First-principles data

crystal  symmetry  case  functional  remark  result  experiment
Y2ScInN4  Cccm, orthorhombic  -  r2SCAN  -  formation energy -1.51 eV per atom  -
LaTl2  P63/mmc  -  PBEsol  -  density 10.63 g/cm³; mean distance to the nearest neighbour 3.148 Å; lattice constant a 5.179 Å; lattice constant c 7.364 Å; mean distance from the La site to its 14 nearest neighbours 3.539 Å  -
rutile GeO2  -  (001) biaxial strain, ε = +2%  PBE  -  strain normal to the (001) plane -1.113 %  -
ZrV2N3  P-3m1, trigonal  -  PET-OMat-S (machine-learned potential)  -  formation energy -1.22 eV per atom  -
Co3Sn2  R-3m, rhombohedral  (0001) biaxial strain, ε = +4.5%  r2SCAN  -  calculated band gap 0.00 eV  -
Nb5C6  P63/mcm, hexagonal  -  PBEsol  -  density 6.913 g/cm³; mean distance to the nearest neighbour 2.193 Å; lattice constant a 5.465 Å; lattice constant c 9.969 Å; mean distance from the C site to its 5 nearest neighbours 2.197 Å  -
CaRh2  Fd-3m, cubic  under 5 GPa  PBEsol  -  density of states within about 0.2 eV of the Fermi level 1.017 states/eV per atom  -
Hg5S2Se2Te  Imm2, orthorhombic  +4.5% [010]/[100] shear strain  PBEsol  -  mean distance to the nearest neighbour 2.630 Å; shortest distance from Hg to its first shell of neighbours 2.570 Å; longest distance from Hg to its first shell of neighbours 2.788 Å  -
ScInAlN3  C2/m, monoclinic  -  vdW-DF2  doubtful  hole mass (harmonic mean over directions) 0.575 m_e  -
fluorite-type BaF2  -  -  HSE06@PBE  -  calculated smallest direct gap 8.757 eV  smallest direct gap 11.0 eV (far-UV reflectance)
SiGe  I-4m2  -  PET-OMAD-S (machine-learned potential)  without LO-TO splitting  highest zone-center phonon frequency 467 cm⁻¹  Si0.5Ge0.5 (diamond-type random alloy, Fd-3m): highest zone-centre phonon 490 cm⁻¹ (film, 300 K, Raman scattering)
LiNa2CuSe2  P-6m2, hexagonal  (0001) biaxial strain, ε = +0.5%  r2SCAN  -  energy relative to the unstrained cell 0.380 meV/atom; mean in-plane stress, positive in tension 0.606 GPa  -